First-principles data

WCo2 in I4/mmm, no. 139 was studied in PW91 (remark: doubtful), where its magnetic moment equals 0.2 μB per atom.
PtCo7Si4 in Pmm2, no. 25 was studied in GGA-PBE, where its magnetic moment equals 0.1 μB per atom.
Within DFT-LDA, VMoSe3Te in P3m1, no. 156 (lattice parameters set to WMoSe3Te values) is found to have a magnetic moment of 0.1 μB per atom.
Bi2Cr3SbO9 in C2/m was studied in r2SCAN meta-GGA, where its magnetic moment equals 0.0 μB per atom.
Within DFT-LDA, CoCu3 in P-6m2, no. 187 is found to have a magnetic moment of 0.4 μB per atom.
copper(II) tungstate (CuWO4) in P-1, no. 2 ((010) biaxial strain, ε_∥ = +3%, ε_⊥ = 0) was studied in GGA-PBE, where its magnetic moment equals 0.2 μB per atom.
Within DFT-LDA, Fe3Ir3AsP2 in Pm, no. 6 is found to have a magnetic moment of 0.7 μB per atom.
MnVCS in P3m1, no. 156 (+1.2% isotropic strain within the (0001) plane) was studied in GGA-PBEsol, where its magnetic moment equals 0.4 μB per atom.
MnCdTe2 in P-3m1 was studied in r2SCAN meta-GGA, where its magnetic moment equals 1.2 μB per atom.
Mg2MnNb2O8 in C2/c, no. 15 was studied in r2SCAN meta-GGA, where its magnetic moment equals 0.0 μB per atom.
FeCoMnNi in P4mm, no. 99 (lattice parameters set to FeCoPtNi values) was studied in GGA-PBE, where its magnetic moment equals 2.2 μB per atom. Experimentally, unstrained FeCoMnNi (fcc, Fm-3m) has a saturation moment per atom of 0.19 μB (as-cast, not at 0 K).
Within r2SCAN meta-GGA, cubic BaFeO3 is found to have a magnetic moment of 0.8 μB per atom. In experiments on it, the saturation moment per atom is 0.7 μB (cubic perovskite, powder, in a saturating field, magnetisation).